At the r²SCAN level, LiZn2InTe4 (I-42m) (at 0.5 GPa) shows an electron effective mass m* of 0.16 m_0.

According to LDA, C49-Si₂Ti has a lattice parameter a of 3.493 Å, a lattice constant b of 13.29 Å, a unit-cell parameter c of 3.537 Å, a density ρ of 4.210 g/cm³, a mean nearest-neighbor separation of 2.471 Å and a d_min(Si–first shell) of 2.378 Å. Experiment gives Si2Ti (Cmcm) a density of 3.9 g/cm³ (C49). Experiment gives Si2Ti (Cmcm) a = 3.55, b = 13.49, c = 3.55 Å (film, X-ray diffraction, on the paper's own axes).

At the PBEsol level, hexagonal CuLaNi₄ (P6̄m2) (uniaxial strain ε = +1% along [0001]) shows a lattice parameter a of 4.937 Å, a unit-cell parameter c of 3.968 Å, a density ρ of 8.667 g/cm³, a mean nearest-neighbor separation of 2.508 Å, a d_min(Ni–first shell) of 2.438 Å and a distance from nickel to the furthest atom in its first coordination sphere of 2.484 Å.

According to r²SCAN, orthorhombic FeMgO₂ (Pmmm) has a largest atomic spin magnetic moment of 3.521 μB.

At the r²SCAN level, orthorhombic GeSi₃Ti₄ (Fmmm) (uniaxial strain ε = -1.2% along [001]) shows a lattice parameter a of 7.312 Å, a lattice constant b of 7.614 Å, a unit-cell parameter c of 8.489 Å, a density ρ of 4.896 g/cm³, a mean nearest-neighbor separation of 2.639 Å and a d_min(Ge–first shell) of 2.639 Å.

At the PET-OMat-S (machine-learned potential) level, Na2Mn2AsSb (P4mm) (+2.4% uniaxial strain along [110], other dimensions held) (remark: doubtful: it relaxed to a cell whose proportions differ from the given one's by over 8%) shows a strain energy of 2.052 meV per atom and a uniaxial tensile stress (negative in compression) of 1.259 GPa.

According to PBE, monoclinic HfO₄V (P2₁) (+3% (010) biaxial strain, out-of-plane dimension fixed) has a mean nearest-neighbor separation of 1.911 Å, a d_min(V–first shell) of 1.774 Å and a distance from vanadium to the furthest atom in its first coordination sphere of 2.279 Å.

At the vdW-DF-cx level, InTe (R3m) (at 1.5 GPa) shows an atomic volume of 34 A^3/atom. Experiment gives InTe (Fm-3m) at ambient pressure a volume of 29.22 Å³/atom (diffraction).

At the EAM (force field) level, hexagonal Fe₂Ta (P6₃/mmc) shows an atomic volume of 13 A^3/atom.

According to PBE, trigonal Ge₃PbSi₂ (P3m1) (+2.25% (0001) biaxial strain) has a strain perpendicular to the (0001) plane of -1.260 %.

At the r²SCAN level, orthorhombic AsIn₆P₅ (C222) shows a lattice parameter a of 5.939 Å, a lattice constant b of 17.82 Å, a unit-cell parameter c of 5.940 Å, a density ρ of 4.855 g/cm³ and a mean nearest-neighbor separation of 2.565 Å.

According to PET-MAD-S 1.6+D3(BJ) (machine-learned potential), tetragonal AsBa₂BiCd₂F₂ (P4mm) (+1% (001) biaxial strain) has a strain energy of 0.971 meV per atom and an average in-plane normal stress (+ tensile, − compressive) of 0.604 GPa.

According to PBE, monoclinic Ge₃N₈Si₂Sn (Pm) (+2.4% (001) biaxial strain) has a strain energy of 10.88 meV per atom and an average in-plane normal stress (+ tensile, − compressive) of 5.550 GPa.

At the WC level, 2H-GaSb shows a frequency of the lowest Γ-point optical mode (negative values denote imaginary frequencies) of 37.34 cm⁻¹.

According to HSE06, SnBi2Te4 (I-4m2) (on the lattice of GeBi2Te4) has a calculated Eg of 0.0 eV.

At the r²SCAN level, tetragonal PbS₅Sn₄ (I4/mmm) shows an atomic volume of 25 A^3/atom.

At the LDA level, monoclinic AlAsGa₃N₂P (Cm) (+1.5% (010) biaxial strain) shows an atomic volume of 16 A^3/atom.

According to rigid-ion Morse (force field), ilmenite O₃SnZn (+1% (101̄0) biaxial strain, out-of-plane dimension fixed) has a strain energy of 2.275 meV per atom and an average in-plane normal stress (+ tensile, − compressive) of 3.148 GPa.

According to PBE, MgZn3O4 (P3m1) has a formation energy of -1.7 eV per atom.

At the optB86b-vdW level, Co4VZrSi4 (C2/m) shows a net spin moment of 0.0 Bohr magnetons per atom.

At the HSE06 level, rhombohedral O₆Pb₂TiZr (R3m) shows a calculated minimum direct band gap of 4.331 eV.

According to r²SCAN, TiNbO4 (R-3m) has a calculated Eg of 0.0 eV.

According to LDA, AgCuSn (I4/mmm) (-2.4% uniaxial strain along [110]) has an electronic density of states near the Fermi level (within about 0.2 eV) of 0.312 states/eV per atom.

According to r2SCAN+rVV10, tetragonal Pd₅SeZn (P4/mmm) has a formation energy of -0.3 eV per atom.